First-principles data

| crystal | space group | case | functional | result | expt. |
|---|---|---|---|---|---|
| As8MoNb2Ta | Cm | Al-on-As substitution (next to 3 Nb and 2 Ta), 12.5% Al | DFT-PBEsol | cell length a 13.64 Å; b-axis lattice constant 3.297 Å; unit-cell parameter c 9.399 Å; doped-site bond distance d_avg, averaged over the 5 nearest neighbours 2.808 Å; relative change in mean atomic volume 0.245 % | - |
| CdHgSTe | R3m | Cl substituting for S, 1 in 7 | DFT-PBEsol | cell length a 4.452 Å; unit-cell parameter c 21.31 Å; doped-site bond distance d_avg, averaged over the 4 nearest neighbours 3.028 Å; relative change in mean atomic volume 2.718 % | - |
| zinc blende boron phosphide | F-43m | - | DFT-r2SCAN | cell length a 4.532 Å | a = 4.538 Å (zincblende, 298 K) |
| Ga2InP3 | Imm2 | - | DFT-PBEsol | cell length a 3.939 Å; b-axis lattice constant 11.83 Å; unit-cell parameter c 5.592 Å; density 4.425 g/cm³; ⟨dNN⟩ 2.381 Å; minimum atomic pair distance r_min 2.353 Å | - |
| In4Li5 | P-3m1 | - | DFT-PBEsol | cell length a 4.716 Å; unit-cell parameter c 8.780 Å; density 4.850 g/cm³; ⟨dNN⟩ 2.858 Å; minimum atomic pair distance r_min 2.819 Å | - |
| Al4As4BSb | P1 | - | DFT-PBEsol | cell length a 3.924 Å; b-axis lattice constant 5.637 Å; unit-cell parameter c 10.52 Å | - |
| sulvanite-type copper vanadium selenide | - | - | DFT-PBEsol | cell length a 5.516 Å | a = 5.571 Å (295 K, combined Rietveld refinement of X-ray and neutron powder diffraction) |
| CHfN3Zr3 | Pmmm | - | DFT-r2SCAN | cell length a 3.258 Å; b-axis lattice constant 4.593 Å; unit-cell parameter c 6.527 Å | - |